Computed values

HSE06 run on ordered Cd0.8Hg0.2Se0.2Te0.8 (space group #8) finished: calculated largest energy gap near the Fermi level = 0.783 eV, calculated energy gap between occupied and unoccupied states = 0.783 eV
r2SCAN+D3(BJ)-ATM+SOC run on In4SbTe3 (space group #139), Se on the Te site (Se_Te) (site 2 of 2), 1 in every 12 substituted (remark: doubtful: it includes the strain energy of another functional's geometry) finished: ΔE_sub = -0.33 eV
LDA run on Cu3Ge(100) (space group #139), 7.3-Å-thick slab finished: density of states within about 0.2 eV of the Fermi energy = 0.361 states/eV per atom
r2SCAN+D3(BJ) run on In4Al3P6As (space group R3m), Ge substituting for In (site 1 of 4), 1 in 12 (remark: doubtful: it includes the strain energy of another functional's geometry) finished: ΔE_sub = 1.55 eV
PBEsol+DMFT run on Hf5MnRh4(101) (space group #123), 9.4-Å-thick slab finished: calculated bandgap = 0.00 eV
r2SCAN run on Si6C (space group #119), Ge on the Si site (Ge_Si) (site 4 of 7), 8.33% Ge doping finished: density of states within about 0.4 eV of the Fermi energy = 0.038 states/eV per atom
TM run on Hg3Zn5Te8 (space group Cm), Al substituting for Zn (site 3 of 4), 1 in 10 (remark: doubtful: it includes the strain energy of another functional's geometry) finished: ΔE_sub = 0.84 eV
optB86b-vdW run on TiAl3 (space group #139), Hg on the Al site (Hg_Al) (site 1 of 5), 8.33% Hg doping finished: density of states within about 0.4 eV of the Fermi energy = 0.447 states/eV per atom
PET-OMat-S (machine-learned potential) run on MoGaO3(010) (space group #15), 9.1-Å-thick slab (remark: not the ground state; doubtful: the cell's symmetry or starting geometry may have kept it from a lower structure) finished: specific surface energy = 1.41 J/m^2
r2SCAN run on Sr9In3O2 (space group #164), neutral missing In atom (V_In) (site 1 of 2), 28 atoms/cell finished: density of states within about 0.4 eV of the Fermi energy = 0.679 states/eV per atom
r2SCAN run on Hf2TiSi2(101) (space group #127), 11.3-Å-thick slab finished: mean nearest-neighbour distance = 2.560 Å, slab thickness between the outermost nuclei = 10.51 Å, minimum interatomic distance = 2.382 Å
MACE-MPA-0 (machine-learned potential) run on tetragonal YOCl (space group #129) finished: cell volume per atom = 16.9 Å³/atom [measured: volume 16.75 Å³/atom (diffraction)]
r2SCAN+SOC run on V3W(110) (space group #225), 4.3-Å-thick slab finished: work function Φ = 4.72 eV
BLYP run on RuNi2Al3(101) (space group #123), 11.2-Å-thick slab finished: density of states within about 0.2 eV of the Fermi energy = 0.548 states/eV per atom
MS1 run on Ta3Al2C (space group #213) (remark: doubtful: it includes the strain energy of another functional's geometry) finished: formation energy = -0.43 eV per atom
HISS+SOC run on BaAgSbSe3(001) (space group #11), 9.0-Å-thick slab (remark: doubtful: it includes the strain energy of another functional's geometry) finished: specific surface energy = 0.27 J/m^2
TASK run on In2Al2GaP3S3 (space group #25) finished: mh* (harmonic average over directions) = 1.288 mₑ
PBEsol run on Sc3PdO, film with its surfaces parallel to the (100) planes, film thickness ~9 Å, plane indexed on the ordered lattice, Bi replacing the outermost Sc atoms finished: calculated bandgap = 0.00 eV
PBEsol run on YbBr2(010) (space group #58), 10.2-Å-thick slab finished: specific surface energy = 0.28 J/m^2
PBEsol run on CrNiP (space group #189), neutral Ni antisite on the Cr site (Ni_Cr), vs. pure elements, 27 atoms/cell finished: defect formation enthalpy ΔHf = -0.05 eV
r2SCAN run on ordered Ta0.5Nb0.5S2 (space group #109) (remark: doubtful: the cell and its end members may not have kept one structure) finished: enthalpy of mixing ΔH_mix from the P42/mnm end members NbS2 and TaS2 = -4.051 meV per atom
vdW-DF-cx run on L12 NbRh3, Si on the Rh site (Si_Rh), 4.17% Si doping finished: density of states within about 0.4 eV of the Fermi energy = 0.566 states/eV per atom
PBEsol run on Ti2RuSi2 (space group P4/mbm), (100) surface, 9.2 Å film finished: work function Φ = 4.36 eV
r2SCAN run on K3ZnF6 (space group I4/m), Cs substituting for K (8-fold site), 1 in 9 finished: cell parameter a = 6.102 Å, c lattice constant = 8.934 Å, mean dopant-site bond length (CN = 8) = 3.009 Å, relative variation of the volume per atom = 2.788 %